DFT (PBEsol) predicts that CuZr2Sb3 (P-4m2) has a DOS within ~0.2 eV of E<sub>F</sub> of 0.588 states/eV per atom. r2SCAN meta-GGA gives In<sub>2</sub>Ga<sub>5</sub>P<sub>7</sub> (R3m, No. 160) (remark: without LO-TO splitting) a maximum zone-center phonon frequency (no LO-TO splitting) of 388 cm⁻¹. DD-r2SCANH+SOC predicts that SrHfO3 (Cmcm) has a theoretical direct band gap of 5.907 eV. Experiment gives SrHfO3 (Pnma) a band gap of 6.1 eV (film, spectroscopic ellipsometry). revTPSS gives Ca2AlTaO6 (Fm-3m) a mean atomic volume of 11 Å³ per atom. HISS gives CaZnCN (P4/nmm, No. 129) a theoretical electronic band gap of 0.0 eV. HSE06 hybrid DFT gives V5Zn (Cmmm) (on the lattice of V5Au) a wavenumber of the lowest-lying optical phonon at the Brillouin zone centre (negative if imaginary) of 131.2 cm⁻¹. DFT (PBEsol) predicts that AuAs (P21/m) has a DOS within ~0.2 eV of E<sub>F</sub> of 0.430 states/eV per atom, an avg. Fermi velocity v<sub>F</sub> of 10.07 10⁵ m/s, a modulus of rigidity (Hill average) of 27.26 GPa, a modulus of elasticity (Hill average) of 76.09 GPa, a Poisson's ratio (Voigt–Reuss–Hill average) of 0.396 and a polycrystalline longitudinal sound velocity of 3.603 km/s. r2SCAN meta-GGA gives Ag<sub>2</sub>TaNb<sub>5</sub>O<sub>16</sub> (P1, No. 1) a mean atomic volume of 13 Å³ per atom. DFT (PBEsol) predicts that Hf<sub>2</sub>NbSb (P4/mmm, No. 123) has a bulk resistivity at room temperature of 23 micro-ohm cm. PET-OMat-S (machine-learned potential) predicts that Sn<sub>5</sub>SSe<sub>3</sub>Te (R3m, No. 160) has a mean atomic volume of 28 Å³ per atom. DFT (PBEsol) predicts that RbN<sub>3</sub> (P4/mmm, No. 123) has a ΔE<sub>f</sub> of -0.2 eV per atom. When RbN3 (I4/mcm) is measured, the formation enthalpy is -0.2929 kJ/mol (thermochemical measurement). vdW-DF3-opt2 gives GePTe<sub>3</sub> (R-3, No. 148) ((0001) in-plane biaxial strain of -1.5%) a wavenumber of the lowest-lying optical phonon at the Brillouin zone centre (negative if imaginary) of 55.88 cm⁻¹. DFT-LDA gives SiBiSe<sub>3</sub> (P-31m, No. 162) a theoretical electronic band gap of 0.7 eV. PET-OMat-S (machine-learned potential) predicts that HfPtCu<sub>4</sub> (F-43m, No. 216) (remark: without LO-TO splitting) has a maximum zone-center phonon frequency (no LO-TO splitting) of 347 cm⁻¹. r2SCAN+D4 gives orthorhombic CdSO4 (cadmium(II) sulfate) (Cmcm, No. 63) (on the lattice of CaSO4) a theoretical direct band gap of 4.096 eV. rev-vdW-DF2 gives Ta<sub>4</sub>Pd<sub>3</sub>Pt<sub>3</sub> (Cmmm, No. 65) a DOS within ~0.4 eV of E<sub>F</sub> of 0.678 states/eV per atom. r2SCAN+D4 predicts that rock-salt ZnO (-1.5% strain applied along the [111] axis) (remark: without LO-TO splitting) has a maximum zone-center phonon frequency (no LO-TO splitting) of 255 cm⁻¹. In the lab, unstrained ZnO (P63mc) shows a highest zone-centre phonon of 551.7 cm⁻¹ (single crystal, 10 K, inelastic neutron scattering). r2SCAN meta-GGA predicts that TaRuAs (F-43m, No. 216) (remark: doubtful) has an electron effective mass of 0.25 m0. r2SCAN meta-GGA gives Ba<sub>3</sub>SrNb<sub>2</sub>O<sub>9</sub> (P-3m1, No. 164) (+2% strain applied along the [11-20] axis) a wavenumber of the lowest-lying optical phonon at the Brillouin zone centre (negative if imaginary) of -97.25 cm⁻¹, an average electronic part of the relative permittivity of 4.239 and a direction-averaged n(0) of 2.059. HSE06 hybrid DFT gives Sr<sub>2</sub>Au<sub>3</sub>Ga (Pmm2, No. 25) a wavenumber of the lowest-lying optical phonon at the Brillouin zone centre (negative if imaginary) of 45.76 cm⁻¹. optB88-vdW gives Ni<sub>3</sub>SnN (Pm-3m, No. 221) a wavenumber of the lowest-lying optical phonon at the Brillouin zone centre (negative if imaginary) of -79.79 cm⁻¹. HSE06+D3(BJ) gives Sb<sub>5</sub>AsP<sub>6</sub> (P31m, No. 157) a ΔE<sub>f</sub> of 0.2 eV per atom. DFT (PBEsol) predicts that In3NAs2 (P3m1) (+3% uniaxial strain along [0001]) has a mean atomic volume of 24 Å³ per atom. DFT (PBEsol) predicts that fluorite-type PtAl2 (Fm-3m) has a mean atomic volume of 17 Å³ per atom. Experimentally, PtAl2 (Fm-3m) has a volume of 17.20 Å³/atom (diffraction).